With DFT-PBEsol, we obtain for H6 Pt1 Rb2 in Fm-3m a theoretical density of 4.138 g/cm^3, an average nearest-neighbor distance of 1.949 Å, an a-axis lattice constant of 8.421 Å and a mean distance between the rubidium site and the 12 closest atoms of 3.013 Å.
With DFT (r2SCAN), we obtain for Sr3HfZr2O9 in P4/mmm (+2% uniaxial strain along [001]) a volume per atom of 14.3 Å3/atom.
Calculations on SrHCl (strontium hydride chloride) in P6₃/mmc with DFT-PBEsol yield a G_Hill of 25.80 GPa, a modulus of elasticity (Hill average) of 63.24 GPa, a second-order elastic constant C11 of 82.39 GPa, a second-order elastic constant C12 of 24.17 GPa and a second-order elastic constant C13 of 23.74 GPa.
With DFT-PBE, we obtain for Co1 Fe1 Si4 in Fd-3m a theoretical density of 4.861 g/cm^3, an average nearest-neighbor distance of 2.327 Å and an a-axis lattice constant of 10.75 Å.
With DFT-PBEsol, we obtain for La1 Nd1 in R-3m an electronic DOS in a window of about ±0.2 eV centered on the Fermi energy of 7.862 states/eV per atom, a ⟨vF⟩ of 0.695 10⁵ m/s, a spin polarization P close to the Fermi level of 82.69 % and a largest single-site spin moment (m_max) of 3.518 μ_B.
Calculations on Mo1 S2 Se2 Sn1 in P3m1 (-0.75% biaxial strain in the (0001) plane) with r²SCAN+rVV10 yield an electronic DOS in a window of about ±0.4 eV centered on the Fermi energy of 0.171 states/eV per atom, an E(ε) − E(0) of 1.813 meV atom⁻¹ and an average in-plane stress (σxx + σyy)/2 (tensile > 0) of -1.615 GPa.
With r²SCAN+D3(BJ)-ATM, we obtain for ordered In₀.₇₅Ga₀.₂₅As₀.₇₅P₀.₂₅ in Amm2 a polycrystalline shear wave velocity of 2.514 km s⁻¹ and a θD^el of 281.4 K.
With DFT (LDA), we obtain for MnCr2O4 in Fd-3m a largest single-site spin moment (m_max) of 4.136 μ_B.
Calculations on Ag3 K2 Na3 Se4 in Cm with DFT-PBE yield an a-axis lattice constant of 17.63 Å, a unit-cell edge length b of 4.639 Å, a lattice parameter c of 9.802 Å, a theoretical density of 3.756 g/cm^3, an average nearest-neighbor distance of 2.774 Å and a lattice parameter β (conventional cell) of 119.8 degrees.
Calculations on Al3PAsSb in P3m1 with DFT-PBE yield an a-axis lattice constant of 4.113 Å, a lattice parameter c of 10.11 Å, a theoretical density of 3.460 g/cm^3, an average nearest-neighbor distance of 2.473 Å, a d_min(Sb–first shell) of 2.602 Å and a first-shell Sb bond distance (max.) of 2.678 Å.
Calculations on Mn1 O6 Zn5 in P3m1 (+3% uniaxial strain along [11-20]) with rigid-ion Morse (force field) yield an E(ε) − E(0) of 2.907 meV atom⁻¹ and a uniaxial stress σ (positive in tension) of 2.521 GPa.
With WC, we obtain for Al1 B1 N2 in R3m (+2% biaxial strain in the (0001) plane) an electron band mass of 0.41 m_0.
Calculations on O12 Si3 Sn2 Zr1 in P1 (on the lattice of ZrTi2Si3O12) with DFT-PBEsol yield an average nearest-neighbor distance of 1.714 Å and a mean distance between the tin site and the 4 closest atoms of 1.936 Å.
Calculations on Co1 Ni2 Ru1 Si8 in R3m (at 8 GPa) with DFT-PBEsol yield an a-axis lattice constant of 3.750 Å, a lattice parameter c of 37.62 Å, a theoretical density of 5.459 g/cm^3, an average nearest-neighbor distance of 2.281 Å, a d_min(Ru–first shell) of 2.348 Å and a first-shell Ru bond distance (max.) of 2.474 Å.
With rigid-ion Morse (force field), we obtain for BaCaTi2O6 in Fm-3m (remark: without LO-TO splitting) a highest optical phonon frequency at Γ of 847 cm-1.
When Si (R-3) is measured, the bulk modulus is 108 GPa (Si-XII (r8), pressure derivative fixed at 5, compression). With MACE-MPA-0 (machine-learned potential), we obtain for R8 silicon (remark: doubtful: this method may have relaxed the cell to another structure than the given one) a K0 of 67 GPa.
With PET-OMat-S (machine-learned potential), we obtain for Mg1 Pb2 S2 Se1 in Imm2 a min. optical phonon freq. at Γ (imag. as negative) of -126.4 cm-1.
With SCAN, we obtain for O5 Pb2 Ru2 in P4/mmm (remark: doubtful: it includes the strain energy of another functional's geometry) a heat of formation of -0.92 eV/atom.
Calculations on zinc-blende Si₀.₅Sn₀.₅ with PBEsol0 yield a calculated VBM–CBM gap of 1.73 eV.
Experiment gives unstrained La1 Mn2 Si2 (I4/mmm) an ordered moment of 2.74 μB (for Mn, 4.2 K, neutron powder diffraction). Calculations on La1 Mn2 Si2 in I4/mmm (+3% biaxial strain in the (001) plane) with revPBE yield an electronic DOS in a window of about ±0.2 eV centered on the Fermi energy of 0.609 states/eV per atom, a spin polarization P close to the Fermi level of -24.98 % and a largest single-site spin moment (m_max) of 1.893 μ_B.
Calculations on hexagonal magnesium diboride with PET-OMAD-S (machine-learned potential) yield a second-order elastic constant C44 of 67.88 GPa.
Calculations on H2 Mg2 O5 Si1 in Imm2 with HSE06@PBE yield a calculated VBM–CBM gap of 6.19 eV.
Calculations on Mn1 Re1 S4 in P-1 with MACE-MPA-0+D3(BJ) (machine-learned potential) yield a volume per atom of 17.5 Å3/atom.
When W2C (phase not stated) is measured, the Debye temperature is 330 K. Calculations on epsilon-Fe2N-type tungsten semicarbide with PET-OMAD-S (machine-learned potential) yield a θD^el of 405.2 K.
Calculations on Fe1 K1 Se2 in C2/c (-1% biaxial strain in the (001) plane) with SevenNet-l3i5 (machine-learned potential) yield an E(ε) − E(0) of 0.536 meV atom⁻¹ and an average in-plane stress (σxx + σyy)/2 (tensile > 0) of -0.318 GPa.
With DFT-PBEsol, we obtain for As2 Ca1 Zn2 in P-3m1 a heat of formation of -0.65 eV/atom.
Calculations on ordered GaTe₀.₂₅Se₀.₇₅ in P3m1 (+0.75% shear strain between [1-100] and [0001]) with PBE+D3(BJ) yield a harmonic mean of the directional hole effective masses of 0.150 m_0, an E(ε) − E(0) of 0.051 meV atom⁻¹ and a τ_shear of 0.075 GPa.
With mBJ, we obtain for La1 Nb2 O8 Sc1 in I-4 (+3% uniaxial strain along [001]) an electron band mass of 3.94 m_0.
With revTPSS, we obtain for Ru1 W3 in P2/m a volume per atom of 15.3 Å3/atom.
With DFT-PBE, we obtain for Li1 Ni1 O1 S1 in R3m (at 4 GPa) a volume per atom of 11.0 Å3/atom.
When Mo3Si (cubic, Pm-3n) is measured, the formation enthalpy is -116.5 kJ/mol. Calculations on Mo₃Si (trimolybdenum silicide) in Fm-3m with DFT-PBE yield a heat of formation of -0.06 eV/atom.
With PET-OMAD-S+D3(BJ) (machine-learned potential), we obtain for Ga3AlP3As in R3m (+3% biaxial strain in the (0001) plane) a volume per atom of 21.1 Å3/atom.